Formula	Symmetry	Case	Method	Remark	Result	observed
Nb2Co3Zn2 (10-11) surface	No. 166	d_slab = 10.7 Å	GGA-PBEsol	-	workfunction 3.6 eV	-
Sn2TeSe6	-	neutral Se-on-Sn antisite in a sheet, 27-atom cell, from the pure elements	HSE	-	formation enthalpy 2.1 eV	-
cubic RbCdF3	No. 221	Ga_Cd, on 1 of 7 sublattice sites	PET-OMat-S (machine-learned potential)	-	substitution energy -0.6 eV	-
Rb2TeBr6	I4/m	Se substituting for Br (1-fold site), 1 in 24	r²SCAN	-	computed largest eigenvalue gap in the neighborhood of the Fermi level 1.781 eV; computed energy gap between occupied and unoccupied states 0.219 eV	undoped Rb2TeBr6 (Fm-3m): band gap = 2.19 eV (experimental optical value tabulated in a review)
ZrPt2S2Se4	No. 8	sheet, 4-layer	optB88-vdW	doubtful	E_vac − E_VBM 5.7 eV	-
Nb5Mn4Ru (110) surface	No. 123	d_slab = 8.6 Å	GGA-PBEsol	-	workfunction 4.5 eV	-
SrRhAs (001) surface	No. 198	d_slab = 9.7 Å	optB88-vdW	-	density of states N(E) averaged over approximately E_F ± 0.2 eV 0.515 states/eV per atom	-
InTe	No. 225	Lu_In, on 1 of 16 sublattice sites	PBEsol+D3(BJ)	doubtful: it includes the strain energy of another functional's geometry	substitution energy -1.7 eV	-
HfSeHBr	-	neutral V_Se in a sheet, 36-atom simulation cell, with respect to the elemental phases	HSE	-	formation enthalpy 3.3 eV	-
NaLiZnSe2	No. 12	-	HSE	-	computed E_g 2.8 eV	-
GaAl6P2As5	Imm2	neutral Al vacancy (site 1 of 6), 28-atom cell, from the pure elements	LDA	doubtful: it includes the strain energy of another functional's geometry	formation enthalpy 3.7 eV	-
Hf2TiSiO8	No. 119	In_Si, on 1 of 4 sublattice sites	HSEsol	-	computed largest eigenvalue gap in the neighborhood of the Fermi level 5.219 eV; computed energy gap between occupied and unoccupied states 0.000 eV; total magnetic moment per cell 1 Bohr magnetons; highest spin moment of any atom 0.118 Bohr magnetons	-
CaMg5Cu2	No. 71	-	r²SCAN	-	density of states N(E) averaged over approximately E_F ± 0.2 eV 0.448 states/eV per atom	-
Ta2WV3C6	C2/m	neutral Ta-on-V antisite (site 2 of 2), 24-atom cell	BLYP	-	density of states N(E) averaged over approximately E_F ± 0.4 eV 0.430 states/eV per atom	-
cubic double perovskite Ba2YMoO6	-	-	HSE	-	density of states N(E) averaged over approximately E_F ± 0.4 eV 0.318 states/eV per atom	-
Ag9Cu	C2/m	(110) surface, 11.2 Å film	GGA-PBEsol	-	density of states N(E) averaged over approximately E_F ± 0.2 eV 0.309 states/eV per atom	-